C3H3F3N4 (P21/c): calculated and measured properties

Volume. Calculations give 9.95 Å³/atom with r2SCAN+rVV10. Experiment gives 10.73 Å³/atom (153 K, diffraction).